[r2SCAN meta-GGA] Zr₂TiGeO₈ (space group Cm), -1.2% biaxial strain parallel to (010): volume = 12.9 Å³ per atom
[MACE-MPA-0 (machine-learned potential)] lead metasilicate (space group R32): volume = 11.9 Å³ per atom [lab value: PbSiO3 (P2/c): volume 14.93 Å³/atom (diffraction)]
[PBE+D3(BJ)] 1T-hafnium disulfide (space group P-3m1): shear modulus (Hill average) = 29.03 GPa, Young's modulus (Hill average) = 70.22 GPa, elastic constant C11 = 147.1 GPa, elastic constant C12 = 27.27 GPa, elastic constant C13 = 8.42 GPa
[GGA-PBEsol] Ta2CSi (space group R-3m): density of states within about 0.2 eV of the Fermi level = 0.649 states/eV per atom, mean Fermi velocity = 5.244 10⁵ m/s
[BLYP] HfWO4 (space group P4/mmm) (remark: without LO-TO splitting): highest zone-center phonon frequency = 615 cm⁻¹
[r2SCAN meta-GGA] KAlCrO4 (space group Imm2): largest spin moment on one atom = 1.880 μB
[PBE+D3(BJ)] Sb2Se3 (space group Pnma): lattice constant a = 11.68 Å, lattice constant b = 3.990 Å, lattice constant c = 11.31 Å, density = 6.056 g/cm³, mean distance to the nearest neighbour = 2.692 Å, shortest distance from Sb to its first shell of neighbours = 2.641 Å [lab value: a = 11.77, b = 3.962, c = 11.62 Å (diffraction, on the paper's own axes), density 5.848 g/cm³]
[r2SCAN meta-GGA] HfTi3N4 (space group Pm-3m): Poisson's ratio (Hill average) = 0.231, longitudinal speed of sound in a polycrystal = 8.380 km/s, transverse speed of sound in a polycrystal = 4.959 km/s, elastic Debye temperature = 756.1 K
[MACE-MPA-0+D3(BJ) (machine-learned potential)] Hf₂ZrSSe₅ (space group P3m1), -0.8% biaxial strain parallel to (0001): volume = 23.5 Å³ per atom
[r2SCAN meta-GGA] gamma-HMnO₂, under 8 GPa: longest distance from H to its first shell of neighbours = 1.030 Å, change in volume = -5.801 %
[WC] rhombohedral Sb (space group R-3m), -1% uniaxial strain along [11-20] (remark: doubtful): density of states within about 0.2 eV of the Fermi level = 0.093 states/eV per atom
[GGA-PBE] orthorhombic nickel germanide (space group Pnma), under uniaxial strain of -1.5% in the [100] direction: volume = 13.6 Å³ per atom [lab value: unstrained NiGe (Pnma): volume 13.40 Å³/atom (diffraction)]
[rev-vdW-DF2] Sc2Ge2Te5 (space group P-3m1): volume = 28.5 Å³ per atom
[GGA-PBE] SrAuBi (space group P63/mmc), -1% biaxial strain in the (10-10) plane: lowest optical phonon at the zone centre (negative if imaginary) = -29.74 cm⁻¹
[revPBE] IrCo2CuAl2 (space group P-4m2) (remark: not the ground state; doubtful): formation energy = 0.06 eV per atom
[PET-OMat-S (machine-learned potential)] Ta3Si (space group Pm-3n), on the lattice of V3Si: lowest optical phonon at the zone centre (negative if imaginary) = 133.7 cm⁻¹
[mBJ] cubic ZrO2 (space group Fm-3m), at 2.5 GPa: hole mass (harmonic mean over directions) = 0.768 m_e
[GGA-PBE] AgAl (space group P-6m2), under uniaxial strain of +2.4% in the [0001] direction: mean Fermi velocity = 9.725 10⁵ m/s, uniaxial stress, positive in tension = 2.908 GPa
[optB88-vdW] aluminum nitride (space group P-6m2): calculated smallest direct gap = 1.999 eV [lab value: AlN (F-43m): smallest direct gap 5.93 eV (film, spectroscopic ellipsometry)]
[GGA-PBE] ordered In₀.₂₅Ga₀.₇₅N (space group Pm), under uniaxial strain of -2% in the [010] direction: volume = 12.6 Å³ per atom
[r2SCAN meta-GGA] orthorhombic La₂TiO₅, -2% biaxial strain parallel to (010): energy relative to the unstrained cell = 7.408 meV/atom, mean in-plane stress, positive in tension = -3.671 GPa
[GFN1-xTB (tight binding)] ordered CoGe₀.₂₅Si₀.₇₅ (space group R3): volume = 11.6 Å³ per atom
[HSE06 hybrid DFT] Y2ReO5 (space group P4/n): calculated smallest direct gap = 1.976 eV
[MS2] SnSi₂O₆ (space group C222), keeping the Si₂GeO₆ lattice: calculated smallest direct gap = 3.721 eV